Computed values

compound & symmetry & case & measured & functional & remark & result \\
\hline
MgCd$_{3}$O$_{4}$ & P$\bar{4}$3m & - & - & AM05 & - & V/N 15.2 Å3/atom \\
Ca2Mn2Ge2C & C2/m & - & - & DFT (LDA) & - & net spin moment 0.33 μB per atom \\
ZnTlAlS$_{3}$Te & P1 & - & - & DFT-PBEsol & - & V/N 24.6 Å3/atom \\
Sc$_{4}$O$_{4}$I$_{3}$Br & Cm & - & - & r2SCAN+D3(BJ)-ATM & - & formation enthalpy -3.01 eV/atom \\
In$_{4}$Al$_{2}$PAs$_{5}$ & P3m1 & - & - & PET-OMAD-S (machine-learned potential) & - & B$_{0}$ 60 GPa \\
CoPd5 & P-62m & - & - & optB88-vdW+SOC & - & near-Fermi-level density of states (DOS, window half-width ≈ 0.2 eV) 1.428 states/eV per atom; largest local magnetic moment (spin contribution) 2.114 μ_B; maximum absolute site-resolved orbital moment m$_{orb}$ 0.125 μ_B \\
CdCN2 & R-3m & +1% biaxial strain in the (0001) plane, other dimensions held & - & PET-MAD-S 1.6 (machine-learned potential) & - & strain energy 1.388 meV atom⁻¹; half-trace of the in-plane stress tensor (compression negative) 1.649 GPa \\
BWO & Aea2 & -1.5% strain applied along the [010] axis & - & DFT-r2SCAN & - & lowest zone-center optical phonon frequency (negative if imaginary) -32.91 cm^-1; average electronic part of the relative permittivity 5.671; directionally averaged long-wavelength refractive index 2.381 \\
titanium diselenide & Fd$\bar{3}$m & in the TiS$_{2}$ lattice & - & r2SCAN+rVV10 & - & near-Fermi-level density of states (DOS, window half-width ≈ 0.4 eV) 0.240 states/eV per atom \\
HgMg3SeTe3 & P3m1 & - & - & PET-MAD-S 1.6 (machine-learned potential) & - & V/N 32.3 Å3/atom \\
ScSeF & C2/m & biaxially strained by +2.25% in the (001) plane, cell otherwise fixed & - & rVV10 & without LO-TO splitting & ω$_{max}$(Γ) 351 cm^-1 \\
In3AlSb2As2 & R3m & - & - & PET-OMat-S (machine-learned potential) & - & B$_{0}$ 44 GPa \\
MnCuGa & P6$_{3}$/mmc & +1.6% equibiaxial strain in (11$\bar{2}$0) & - & DFT-PBEsol & - & V/N 12.9 Å3/atom \\
CsLi$_{2}$Sb & R$\bar{3}$m & - & - & PET-MAD-S 1.6 (machine-learned potential) & - & lowest zone-center optical phonon frequency (negative if imaginary) 35.51 cm^-1 \\
CsNaCdS$_{2}$ & I$\bar{4}$m2 & - & - & PBEsol0 & - & V/N 27.0 Å3/atom \\
SrGeAs$_{2}$O$_{8}$ & C2/m & - & - & DFT-HSE06 & - & lowest zone-center optical phonon frequency (negative if imaginary) 20.59 cm^-1 \\
MnPtO$_{3}$ & R$\bar{3}$ & - & - & DFT-PBEsol & - & V/N 11.1 Å3/atom \\
10H-zinc sulphide & - & -1.5% equibiaxial strain in (11$\bar{2}$0) & unstrained ZnS (10-layer polytype, P63mc): volume 19.76 Å³/atom (diffraction) & DFT (LDA) & - & V/N 18.4 Å3/atom \\
GaClBr$_{2}$ & P1 & in the InClBr$_{2}$ lattice & - & DD-RSH-CAM+SOC & - & theoretical E$_{g}$ 4.76 eV \\
PdPtH6 & R-3 & -0.8% biaxial strain in the (10-10) plane & - & DFT-HSE06 & - & V/N 8.6 Å3/atom \\
Pd$_{2}$Cl$_{5}$F$_{3}$ & Cm & biaxially strained by -3.6% in the (001) plane, cell otherwise fixed & - & DFT-PBEsol & without LO-TO splitting & ω$_{max}$(Γ) 613 cm^-1 \\
PdNi$_{2}$AgSn$_{2}$ & Cmmm & biaxially strained by +2.4% in the (100) plane, cell otherwise fixed & - & DFT-PBEsol & - & near-Fermi-level density of states (DOS, window half-width ≈ 0.2 eV) 0.536 states/eV per atom; strain energy 16.05 meV atom⁻¹; half-trace of the in-plane stress tensor (compression negative) 5.729 GPa \\
CsRbAgSb & Ama2 & - & - & DFT-r2SCAN & - & theoretical E$_{g}$ 1.54 eV \\
MnIr & Pmma & - & - & DFT-HSE06 & doubtful: it relaxed to a cell whose proportions differ from the given one's by over 8% & net spin moment 0.00 μB per atom \\
TiNbAl & P6$_{3}$/mmc & sheared by +3.6% between the [11$\bar{2}$0] and [1$\bar{1}$00] axes & - & DFT-HSE06 & - & theoretical E$_{g}$ 0.00 eV \\
Ti2Nb5 & R-3m & - & - & DFT-HSE06 & - & theoretical E$_{g}$ 0.00 eV \\
ScAlN$_{2}$ & Pmmm & - & - & DFT-r2SCAN & without LO-TO splitting & ω$_{max}$(Γ) 774 cm^-1 \\
BaRaPd$_{2}$O$_{6}$ & P3m1 & - & - & r2SCAN+D3(BJ) & - & lowest zone-center optical phonon frequency (negative if imaginary) 62.93 cm^-1; average electronic part of the relative permittivity 5.306; directionally averaged long-wavelength refractive index 2.303; extraordinary minus ordinary refractive index 0.670 \\
ZrCu$_{4}$ZnAl$_{2}$ & P4/mmm & - & - & MACE-MPA-0 (machine-learned potential) & - & B$_{0}$ 126 GPa \\
AuSn$_{2}$In & I4/mmm & - & - & r2SCAN+D3(BJ)-ATM & - & near-Fermi-level density of states (DOS, window half-width ≈ 0.2 eV) 0.381 states/eV per atom \\
CsKS & R$\bar{3}$m & - & - & DFT-PBEsol & - & elastic modulus C$_{33}$ 24.64 GPa; elastic modulus C$_{44}$ 9.92 GPa; Poisson's ratio (Voigt–Reuss–Hill average) 0.303; v$_{L}$ (polycrystal) 3.025 km/s; speed of sound (shear waves, polycrystal) 1.607 km/s; θ$_{D}$ from the mean sound velocity 159.0 K \\
BeCd$_{4}$Se$_{2}$Te$_{3}$ & Cm & - & - & vdW-DF3-opt1 & - & formation enthalpy -0.43 eV/atom \\